DFT results

Calculations on rhombohedral V<sub>3</sub>Sb<sub>2</sub> (R-3m) (+2% (0001) biaxial strain) with GGA-PBE yield an average DOS within approximately ±0.2 eV of the Fermi level of 0.946 states/eV per atom, a strain energy per atom of 10.73 meV/atom and a ⟨σ<sub>∥</sub>⟩ (tension positive) of 4.581 GPa.
With revTPSS, we obtain for Pt2GeSi (Pmn21) an average DOS within approximately ±0.2 eV of the Fermi level of 0.227 states/eV per atom.
Calculations on rock salt CdTe with optB86b-vdW yield an average DOS within approximately ±0.2 eV of the Fermi level of 0.432 states/eV per atom and an average v<sub>F</sub> of 5.855 10⁵ m/s.
With LDA, we obtain for a 2D sheet of ordered ReS0.5Se1.5 an average DOS within approximately ±0.2 eV of the Fermi level of 0.237 states/eV per atom.
Calculations on an isolated sheet of WReS<sub>4</sub> (in-plane ε<sub>xx</sub> = ε<sub>yy</sub> = +0.5%) with LDA yield an average DOS within approximately ±0.2 eV of the Fermi level of 0.498 states/eV per atom.
Calculations on monoclinic PdFe<sub>2</sub> (C2/c) with GGA-PBEsol yield an average DOS within approximately ±0.2 eV of the Fermi level of 0.916 states/eV per atom, a spin polarization P close to the Fermi level of -68.49 % and a max. atomic spin moment m<sub>s</sub> of 2.718 μ_B.
Calculations on hexagonal CoPt (P-6m2) (constrained to the CoCu lattice) with revTPSS yield an average DOS within approximately ±0.2 eV of the Fermi level of 0.784 states/eV per atom, an average v<sub>F</sub> of 4.779 10⁵ m/s, a spin polarization P close to the Fermi level of -62.01 % and a max. atomic spin moment m<sub>s</sub> of 1.741 μ_B. As measured, CoPt (P4/mmm) has an ordered moment of 1.7 μB (for Co, on a powder).
Calculations on tetragonal CdCu<sub>3</sub>S<sub>4</sub> (P4mm) with r²SCAN yield an average DOS within approximately ±0.2 eV of the Fermi level of 0.296 states/eV per atom.
With GGA-PBE, we obtain for Zr2CrN3 (P-6m2) (at 4 GPa) an average DOS within approximately ±0.2 eV of the Fermi level of 0.451 states/eV per atom.
Calculations on WC-type NbN (external pressure of 10 GPa) with GGA-PBEsol yield an average DOS within approximately ±0.2 eV of the Fermi level of 0.118 states/eV per atom.
Calculations on NiAuSn8 (C222) with GGA-PBEsol yield an average DOS within approximately ±0.2 eV of the Fermi level of 0.372 states/eV per atom.
With r²SCAN, we obtain for epsilon-Fe2N-type W<sub>2</sub>C an average DOS within approximately ±0.2 eV of the Fermi level of 0.547 states/eV per atom.